First-principles data

Within DFT (LDA), BiIn₂As (space group P4̄m2) is found to have an average volume per atom of 32 Å³/atom.
Within DFT-HSE06, Al₂NiCo₃ (space group Cm) (remark: doubtful) is found to have an E_form of -0.4 eV/atom.
PdNiRh₄Hf₂ (space group Cmmm) was studied in DFT-PBEsol, where its average volume per atom equals 14 Å³/atom.
SiI3F (space group Pnma) (at 4.5 GPa) was studied in rVV10, where its calculated direct band gap equals 2.378 eV.
BeNaAs (space group P6₃/mmc) ((101̄0)-plane biaxial strain: -2%) was studied in PET-OMAD-S (machine-learned potential), where its E(ε) − E(0) equals 5.136 meV per atom and its average in-plane stress (σxx + σyy)/2 (tensile > 0) equals -2.288 GPa.
Au4Pb (space group I4/m) was studied in DFT-PBEsol, where its lowest zone-center optical phonon frequency (negative if imaginary) equals 24.53 1/cm.
When Ni (Fm-3m) is measured, the volume is 10.94 Å³/atom (diffraction). Within DFT-PBEsol, hcp nickel (space group P6₃/mmc) is found to have an average volume per atom of 10 Å³/atom.
Within PET-OMAD-S (machine-learned potential), HgCdBe₂Se₄ (space group I4̄2m) is found to have an average volume per atom of 22 Å³/atom.
Within rev-vdW-DF2, GeSnS₂Te₂ (space group P3̄m1) is found to have an E_form of -0.1 eV/atom.
Ta2TiSiC4 (space group P3m1) (P3m1 order with 10% unlike pairs) was studied in DFT-HSE06 (remark: doubtful: the average over energy may be far from the value at the Fermi level itself, and can even change the other way), where its average DOS within approximately ±0.4 eV of the Fermi level equals 0.247 states/eV per atom.
Cd₃HgS₃Te (space group R3m) was studied in DFT-r2SCAN, where its density ρ equals 5.684 g/cm3, its mean nearest-neighbor separation equals 2.585 Å, its unit-cell parameter a equals 4.280 Å, its c equals 42.08 Å and its ⟨dNN⟩ (Cd site, 4-fold coordination) equals 2.601 Å.
Within DFT-r2SCAN, CoNi₂Ge (space group F4̄3m) is found to have an E_form of -0.1 eV/atom.
Within DFT-HSE06, CdGeS₂ (space group P4/mmm) (constrained to the MgGeS₂ lattice) is found to have an average DOS within approximately ±0.2 eV of the Fermi level of 0.033 states/eV per atom.
ordered Mg₀.₂₅Zn₀.₇₅Se (space group Cc) was studied in DFT-r2SCAN, where its effective mass of electrons equals 0.15 m₀.
Pb₂NaLiCl₆ (space group R3) was studied in DFT-HSE06, where its onset energy of strong light absorption (abs. coeff. 10/μm) equals 5.019 eV, its power reflection coefficient at 589 nm equals 11.40 %, its RI at 589 nm equals 2.019, its imaginary part of the refractive index at 589 nm equals 0.000, its RI at 193 nm equals 2.368 and its imaginary part of the refractive index at 193 nm equals 1.700.
Within rev-vdW-DF2, NaCl-type lutetium monobismuthide (uniaxial ε_[001] = -1.5%, ε⊥ = 0) is found to have an average DOS within approximately ±0.2 eV of the Fermi level of 0.150 states/eV per atom, an E(ε) − E(0) of 3.040 meV per atom and a uniaxial stress σ (positive in tension) of -2.288 GPa.